Simulation summary

ordered Cd0.25Hg0.75S0.25Te0.75 (Amm2, orthorhombic), -0.8% biaxial strain in the (001) plane; GAM; atomic volume: 36.0 Å3/atom
ordered Cd0.5Mg0.5Se (P4/mmm, tetragonal); GGA-PBEsol; atomic volume: 21.5 Å3/atom
Mn3Nb2Ta (P4/mmm, tetragonal); HSEsol; atomic volume: 13.8 Å3/atom
MnAl5 (P-62m); r2SCAN meta-GGA; atomic volume: 14.0 Å3/atom
GaAl2As3 (I-4m2), -1% uniaxial strain along [001]; PET-MAD-S 1.6 (machine-learned potential); atomic volume: 22.8 Å3/atom
ordered Ge0.1Si0.9 (R3m, rhombohedral); HSE06 hybrid DFT; atomic volume: 20.4 Å3/atom
TlIrNbLi (F-43m, cubic); PET-OMat-S (machine-learned potential); atomic volume: 16.5 Å3/atom
NbN (Cm, monoclinic); r2SCAN meta-GGA; atomic volume: 11.9 Å3/atom [expt.: NbN (Fm-3m): volume 10.57 Å³/atom (diffraction)]
HfLa2SrO6 (R3, rhombohedral); MACE-MPA-0 (machine-learned potential); atomic volume: 16.3 Å3/atom
Si2CGe (P-4m2, tetragonal), -1% uniaxial strain along [100]; r2SCAN meta-GGA; atomic volume: 15.0 Å3/atom
Fr2AsOCl4F (I4mm, tetragonal); HSEsol; atomic volume: 28.1 Å3/atom
Sn2Te5 (C2/m); HSE06 hybrid DFT; atomic volume: 36.7 Å3/atom
NaMgBiO4 (I-4), at 20 GPa; PET-OMat-S (machine-learned potential); atomic volume: 11.6 Å3/atom
ordered Ga0.5Al0.5N (R-3m, rhombohedral), at 9 GPa; GGA-PBEsol; atomic volume: 8.6 Å3/atom
ordered In0.5Al0.5P0.5As0.5 (Cm, monoclinic); HSE06 hybrid DFT; atomic volume: 24.2 Å3/atom
Al3SbAs2 (I-4m2, tetragonal); PET-OMat-S (machine-learned potential); atomic volume: 25.7 Å3/atom